DFT results

DFT-PBEsol predicts that In3MgFe (space group #221) (remark: not the ground state; doubtful; without LO-TO splitting) has a highest Γ-point phonon frequency of 303 1/cm.
DFT (LDA) predicts that In2Mg2S3Te2 (space group #164) has a volume of 25.3 Å3/atom.
DFT-PBEsol predicts that BiGaPd2Hf2 (space group #115) has a second-order elastic constant C33 of 190.9 GPa, a second-order elastic constant C44 of 60.93 GPa, a Voigt-Reuss-Hill Poisson ratio ν_VRH of 0.321, a speed of sound (longitudinal, polycrystalline) of 4.192 km/s, a polycrystalline transverse sound velocity of 2.154 km/s and an elastic-constant Debye temperature T_D of 263.5 K.
DFT (r2SCAN) predicts that SnTa4C2Se (space group #187) has a formation energy of -0.52 eV atom⁻¹.
DFT (r2SCAN) gives BaCaPb (space group Pnma) (-1% biaxial strain in the (100) plane) a strain energy per atom of 1.745 meV per atom and an average in-plane normal stress (+ tensile, − compressive) of -0.621 GPa.
HSE06+D3(BJ) gives C4H12F4O2Se2Sn2 (space group P-1) (at 4 GPa) a calculated minimum direct band gap of 4.737 eV.
hybrid DFT (HSE06) gives AlTa5 (space group #12) (pressure: 9 GPa) a calculated energy band gap of 0.00 eV.
RPA@r2SCAN predicts that Cu3Pt (space group #25) has a formation energy of -0.12 eV atom⁻¹. Measurements on Cu3Pt (Pm-3m) find a formation enthalpy of -43.19 kJ/mol (powder, direct synthesis calorimetry).
HSE06+BSE predicts that Zn3BeSe4 (space group #215) has a n at 589 nm including e–h interaction of 2.842.
r2SCAN+rVV10 predicts that ordered ScBiTe0.5Se0.5 (space group #99) (+2% equibiaxial strain in (100), other strain components zero) has an average DOS within approximately ±0.2 eV of the Fermi level of 0.121 states/eV per atom, a strain energy per atom of 8.000 meV per atom and an average in-plane normal stress (+ tensile, − compressive) of 2.381 GPa.
DFT (r2SCAN) gives Pd2Al (space group C2/m) an average DOS within approximately ±0.2 eV of the Fermi level of 0.263 states/eV per atom, an arithmetic mean of the Voigt and Reuss shear moduli of 55.67 GPa, an E_Hill of 150.9 GPa, a Voigt-Reuss-Hill Poisson ratio ν_VRH of 0.356, a speed of sound (longitudinal, polycrystalline) of 5.199 km/s and a polycrystalline transverse sound velocity of 2.461 km/s.
HSE06@PBE gives BiSn2LaO6 (space group #148) (+1.5% axial strain along [11-20] at fixed cross-section) (remark: doubtful: the k-points may have missed a band edge, or a crossing of bands) a calculated energy band gap of 2.19 eV.
hybrid DFT (HSE06) gives Lu4SrBa2O9 (space group #155) a calculated energy band gap of 4.65 eV.
CHGNet 0.3.0 (machine-learned potential) predicts that MnP-type VS (-0.8% biaxial strain parallel to (010)) has a volume of 13.4 Å3/atom. In experiments on unstrained VS (Pnma), the volume is 14.11 Å³/atom (diffraction).
DFT-PBEsol predicts that In4PAsSb2 (space group Aem2) (at 2 GPa) has a volume of 29.4 Å3/atom.
DFT (r2SCAN) predicts that AuCr2Se4 (space group #227) has a length of lattice vector a of 10.63 Å, a mass per unit volume of 6.819 g/cc and a ⟨d_NN⟩ of 2.531 Å.
hybrid DFT (HSE06) predicts that LaFeCuAl5 (space group Imm2) has a volume of 17.4 Å3/atom.
DFT-PBEsol predicts that Sr2FeCuO4 (space group C2/m) (at 4.5 GPa) has a volume of 13.8 Å3/atom.
DFT (r2SCAN) gives Mn2KCl7 (space group #65) (remark: not the ground state) a mass per unit volume of 2.463 g/cc, a ⟨d_NN⟩ of 2.393 Å, a length of lattice vector a of 7.704 Å, a b-axis lattice constant of 17.28 Å, a c-axis length of 4.022 Å and an average Cl-site bond length (first coordination sphere) of 2.308 Å.
DFT-PBEsol gives CaPb3 (space group Pm-3m) (-3% biaxial strain in the (001) plane) a frequency of the lowest Γ-point optical mode (negative values denote imaginary frequencies) of 40.19 1/cm.
PET-OMat-S (machine-learned potential) predicts that Cr3Co (space group Cmcm) has a bulk modulus B of 154 GPa.
DFT-PBEsol predicts that Sn4InPd2Au (space group #164) has a frequency of the lowest Γ-point optical mode (negative values denote imaginary frequencies) of 43.58 1/cm.
HISS gives BiIrTi6 (space group #200) (pressure: 6 GPa) a volume of 16.1 Å3/atom.
WC gives beta-MoGe2 (space group I4/mmm) (-1.2% biaxial strain in the (100) plane) a volume of 14.7 Å3/atom. Experimentally, unstrained MoGe2 (Pnma) has a volume of 15.65 Å³/atom (diffraction).